## AgTe3 [Im-3m], (211) surface
r²SCAN+rVV10 results
work function φ: 4.81 eV

## MgZr2Ag [P4mm]
r²SCAN results
total magnetic moment per atom: 0.00 μB per atom

## BaCr2As2 [I4/mmm], double counting: fixed, bands: r2scan, kelvin: 600
r²SCAN+DMFT at 600 K with a fixed double counting, paramagnetic results
paramagnetic DMFT band gap: 0.0 eV
largest long-lived local moment along one axis in paramagnetic DMFT: 1.46 Bohr magnetons
largest instantaneous local magnetic moment along one axis from DMFT: 2.441 Bohr magnetons
experiment: BaCr2As2 (I4/mmm): band gap = 0 eV (a metal, no gap)

## BiAgCa [P63mc, hexagonal]
r²SCAN+rVV10 results
ρ_calc: 7.57 g cm⁻³
energy above the lowest-energy combination of other phases: -25 meV per atom
cohesive energy Ec: 3.29 eV atom⁻¹